We ran DFT (PBEsol) on wurtzite cadmium selenide (space group P63mc) (biaxially strained by -1.5% in the (0001) plane) and found that its unit cell dimension a is 4.231 Å, its unit-cell edge length c is 7.108 Å, its D_calc is 5.767 g/cm³, its mean distance to the closest neighbouring atom is 2.614 Å, its d_min(Cd–first shell) is 2.614 Å and its largest Cd–ligand distance in the first coordination shell is 2.625 Å. In the lab, unstrained CdSe (P63mc) shows a = 6.05 Å and a density of 5.66 g/cm³.

When Cd2SSe (space group I41/amd) (at 2 GPa) is calculated with SevenNet-l3i5 (machine-learned potential) (remark: without LO-TO splitting), the highest Γ-point phonon frequency is 237 1/cm.

We ran DFT (PBEsol) on CdHgC4N4Se3S (space group P1) and found that its volume per atom is 23.0 Å³/atom.

We ran DFT (PBEsol) on KLi2P (space group R-3m) (remark: doubtful) and found that its εs is 13.2.

We ran AM05 on Ca4TeSe3 (space group R-3m) and found that its average electron effective mass is 0.38 m_0.

When YPb2SbO6 (space group C2/m) (+4.5% shear strain between [001] and [010]) is calculated with r2SCAN meta-GGA, the lowest zone-center optical phonon frequency (negative if imaginary) is -51.41 1/cm.

We ran BEEF-vdW on monoclinic AsSb3Se3Te3 (space group Pm) and found that its formation energy is -0.15 eV/atom.

We ran r2SCAN meta-GGA on Ca4AuCu (space group I422) and found that its unit cell dimension a is 7.230 Å, its unit-cell edge length c is 6.667 Å, its D_calc is 4.010 g/cm³, its mean distance to the closest neighbouring atom is 3.130 Å, its d_min(Cu–first shell) is 3.130 Å and its largest Cu–ligand distance in the first coordination shell is 3.334 Å.

When BaSiN2 (space group I-42d) (+1.6% biaxial strain in the (110) plane) is calculated with DFT (PBEsol), the total energy per atom referenced to zero strain is 3.118 meV/atom and the average in-plane stress (σxx + σyy)/2 (tensile > 0) is 2.165 GPa.

When monoclinic SrYScTe4 (space group P2/m) (biaxially strained by +2.4% in the (001) plane) is calculated with DFT (PBEsol), the lowest zone-center optical phonon frequency (negative if imaginary) is 44.70 1/cm.

We ran PET-OMAD-S (machine-learned potential) on rhombohedral ruthenium metal (space group R-3m) and found that its volume per atom is 13.3 Å³/atom. In the lab, Ru (P63/mmc) shows a volume of 13.55 Å³/atom (diffraction).

When tetragonal YZr2Al (space group P4/mmm) is calculated with r2SCAN meta-GGA, the DOS near EF (about ±0.2 eV) is 0.846 states/eV per atom, the intraband plasma frequency ωp (isotropic average) is 2.928 eV, the Drude plasma frequency for light polarized in the basal plane is 2.717 eV, the c-axis Drude plasma frequency is 3.309 eV, the bulk resistivity × MFP, directional mean is 22.74 10⁻¹⁶ Ω m² and the (ρλ)_ab is 25.61 10⁻¹⁶ Ω m².

When orthorhombic HgMg3Te4 (space group Amm2) is calculated with DFT-LDA, the volume per atom is 32.5 Å³/atom.

We ran HISS on trigonal Nb3Se2Te4 (space group P3m1) (under an applied pressure of 2 GPa) and found that its DOS near EF (about ±0.2 eV) is 0.786 states/eV per atom.

We ran PET-MAD-S 1.6 (machine-learned potential) on orthorhombic AgLaY (space group Cmcm) and found that its formation energy is -0.18 eV/atom.

When orthorhombic MgCdZn2Se4 (space group Amm2) is calculated with r2SCAN+D3(BJ), the average electron effective mass is 0.14 m_0.